ordered Mg0.25Zn0.75O [Pm], Pm-type order, 42% pairs of dissimilar atoms; DFT (LDA); energy per atom referenced to the Pm-ordered phase with 38% unlike pairs -0.789 meV/atom
ordered Ga0.5Al0.5N [P3m1]; DFT-PBEsol; hole effective mass (harmonic mean over directions) 0.621 m₀
Ca2ZnN2 [I4/mmm], +1.6% biaxial strain in the (001) plane; DFT-PBEsol (remark: without LO-TO splitting); ω_max(Γ) 686 cm^-1
ordered Cd0.5Zn0.5O [P3m1], ε_biax = +2% in the (0001) plane; GW (G0W0 from PBE); theoretical E_gap 0.60 eV
YGaAl2O6 [R3]; DFT-PBE; crystal density 4.957 g cm⁻³; average nearest-neighbor distance ⟨d_NN⟩ 1.950 Å
ordered Ge0.25Si0.75O2 [P312]; DFT-PBEsol; cell volume per atom 16.2 A^3/atom
ordered GaP0.75As0.25 [P-4m2], ε_biax = -2.4% in the (001) plane; r2SCAN+D3(BJ); strain-induced change in total energy 11.62 meV/atom; mean in-plane normal stress in the tension-positive convention -3.794 GPa
Br2F2Ti [Cmmm], +1.6% biaxial strain parallel to (010), zero out-of-plane strain; PBE+D3(BJ); average nearest-neighbor distance ⟨d_NN⟩ 2.150 Å; shortest center-to-vertex distance in the Ti coordination polyhedron 1.985 Å; maximum distance from Ti to its first-shell neighbors 1.987 Å
O6Pb2TiZr [P4/mmm]; DFT-HSE06; theoretical min. direct gap 3.348 eV
GaS [P63/mmc], optimized from the NiAs prototype; optB88-vdW; cell volume per atom 19.3 A^3/atom
GeO6Si2 [C222], in the unit cell of SnSi2O6; DFT-PBEsol (remark: doubtful); hole effective mass (harmonic mean over directions) 3.073 m₀
ordered Cd0.5Zn0.5S [P-4m2]; DFT-PBEsol; frequency of the lowest Γ-point optical mode (negative values denote imaginary frequencies) 61.84 cm^-1; average high-frequency dielectric constant 6.271; directionally averaged long-wavelength refractive index 2.504
Cr2HfN3 [I4/mmm]; MACE-MPA-0 (machine-learned potential); frequency of the lowest Γ-point optical mode (negative values denote imaginary frequencies) 83.14 cm^-1
Sn2SSe3 [P-3m1], +3% biaxial strain in the (0001) plane, other dimensions held; PBE+D3(BJ); strain-induced change in total energy 17.61 meV/atom; mean in-plane normal stress in the tension-positive convention 3.582 GPa
ClLi4N [R-3m], ε_biax = -3% in the (0001) plane; DFT (LDA); CBM effective mass 0.41 m₀
Mn2O7P2 [P21/c]; MACE-MPA-0 (machine-learned potential) (remark: not the ground state); cell volume per atom 12.0 A^3/atom [expt.: Mn2O7P2 (C2/m): volume 11.45 Å³/atom (diffraction)]